DFT results

With DFT-PBEsol, we obtain for TiHfBiLiO6 (F-43m, No. 216) a volume per atom of 12.3 Å^3/atom.
Calculations on ScLuSi2O7 (C2, No. 5) (-1.5% biaxial strain in the (001) plane) with DFT-PBEsol yield a unit-cell parameter a of 6.496 angstrom, a b of 8.488 angstrom, a unit-cell parameter c of 4.768 angstrom, a density ρ of 5.005 g cm⁻³, a ⟨dNN⟩ of 1.720 angstrom and a minimum first-shell distance around Si of 1.626 angstrom.
With rev-vdW-DF2, we obtain for AlB5N6 (P-62m, No. 189) (+1.5% uniaxial strain along [1-100]) a direction-averaged hole mass mh (harmonic mean) of 1.016 m₀, a strain energy per atom of 4.251 meV per atom and a uniaxial stress (tension positive) of 9.453 GPa.
With MACE-MPA-0 (machine-learned potential), we obtain for TaWSi (Cmcm, No. 63) (remark: doubtful: it relaxed to a cell whose proportions differ from the given one's by over 8%) a volume per atom of 15.4 Å^3/atom.
With DFT-r2SCAN, we obtain for Al5PAs2Sb2 (Cm) (-1.2% uniaxial strain along [001]) a theoretical lowest direct bandgap of 1.470 eV.
With DFT (LDA), we obtain for CoMnZr12Te4 (P-62m, No. 189) (+1% biaxial strain in the (0001) plane) a (0001) out-of-plane strain of -0.801 %.
Calculations on ordered In0.25Ga0.75Sb (P3m1, No. 156) (+3% biaxial strain in the (0001) plane, other dimensions held) with DFT-PBEsol yield a ⟨dNN⟩ of 2.710 angstrom, a minimum first-shell distance around Ga of 2.683 angstrom and a longest center-to-vertex distance in the Ga coordination polyhedron of 2.736 angstrom.
Calculations on GaScO3 (R32, No. 155) (R32 order with 12% unlike pairs) with DFT-PBEsol yield a theoretical Eg of 3.76 eV.
Calculations on ZnPbSeTe (P3m1, No. 156) with DFT-PBEsol yield an electron effective mass m* of 0.30 m₀.
Calculations on MoLa2N2O2 (P-6m2, No. 187) with HSE06+D3(BJ) yield a net spin moment of 0.22 Bohr magnetons per atom.
Calculations on NbDyS4 (I-4m2, No. 119) with DFT-PBE yield a net spin moment of 0.84 Bohr magnetons per atom.
With DFT-PBE, we obtain for VTaTi2C4 (C2/m, No. 12) (remark: doubtful: it includes the strain energy of another functional's geometry) a ΔEf of -0.79 eV/atom.
With DFT-PBE, we obtain for HfCaO2F2 (R3m, No. 160) a volume per atom of 12.5 Å^3/atom.
Calculations on a 2D sheet of NbSe2 with SCAN yield a WF of 5.66 eV.
Calculations on MnLi2N2 (P-3m1, No. 164) (+1.5% uniaxial strain along [1-100], other dimensions held) with DFT-PBEsol yield a largest single-site spin moment (m_max) of 2.507 Bohr magnetons, a strain energy per atom of 1.922 meV per atom and a uniaxial stress (tension positive) of 4.949 GPa.
Calculations on Mo3SnSe2Te6 (Cm, No. 8) with DFT (LDA) yield an average DOS within approximately ±0.4 eV of the Fermi level of 0.360 states/eV per atom.
Calculations on Zr3O (R-3c, No. 167) with DFT-r2SCAN yield a ΔEf of -1.53 eV/atom.
With DFT-PBE, we obtain for CoP3 (Im-3, No. 204) (+0.75% biaxial strain in the (111) plane) a strain energy per atom of 1.429 meV per atom and a mean in-plane stress σ∥ (positive = tensile) of 2.276 GPa.
Calculations on ordered Hf0.5Zr0.5SiO4 (C222, No. 21) with DFT-PBEsol yield a ΔEf of -3.02 eV/atom.
Calculations on ordered Sn0.5Ge0.5O2 (Cmmm, No. 65) (-1.5% uniaxial strain along [010]) with rigid-ion Morse (force field) yield a volume per atom of 10.5 Å^3/atom.
Calculations on SnSi2O6 (C2, No. 5) (-1.5% biaxial strain in the (001) plane) with rigid-ion Morse (force field) yield a volume per atom of 14.4 Å^3/atom.
Calculations on GaAuSeTe (I2_12_12_1, No. 24) with DFT-PBEsol yield a volume per atom of 26.8 Å^3/atom.
With DFT-PBE, we obtain for Bi3Ge (Cm, No. 8) (on the lattice of Bi3Sb) (remark: doubtful) a Fermi-surface average of vF of 6.439 10⁵ m/s.
Calculations on Hg2TeS (R-3m) with PET-OMat-S (machine-learned potential) yield a bulk modulus K of 52 GPa.
With DFT-PBE, we obtain for a sheet of AlI3 (+1% biaxial strain in its plane) an EA of 3.84 eV.
Calculations on ZrPbO3 (Amm2, No. 38) with DFT-PBEsol yield a direction-averaged hole mass mh (harmonic mean) of 0.577 m₀.
Calculations on Re3LaSi2 (P6/mmm, No. 191) (+3% biaxial strain in the (0001) plane, other dimensions held) with DFT-PBEsol (remark: doubtful) yield a strain energy per atom of 40.83 meV per atom.
With DFT-PBE, we obtain for Ta2NbSi6 (C222, No. 21) a volume per atom of 14.7 Å^3/atom.
As measured, MgCO3 (R-3c) has a highest zone-centre phonon of 1446 cm⁻¹ (single crystal, Raman). With MACE-MPA-0 (machine-learned potential), we obtain for magnesite (MgCO3) (remark: without LO-TO splitting) a highest optical phonon frequency at Γ of 1400 cm^-1.
Calculations on CuInO2 (P63/mmc) with AM05 yield a theoretical Eg of 0.37 eV.
With DFT-HSE06, we obtain for ordered Mg0.25Cd0.5Zn0.25O (P3m1, No. 156) (+2.4% biaxial strain in the (10-10) plane, other dimensions held) a theoretical lowest direct bandgap of 1.496 eV.
Calculations on WHfSi4 (Cmmm, No. 65) with DFT-PBEsol yield a ΔEf of -0.41 eV/atom.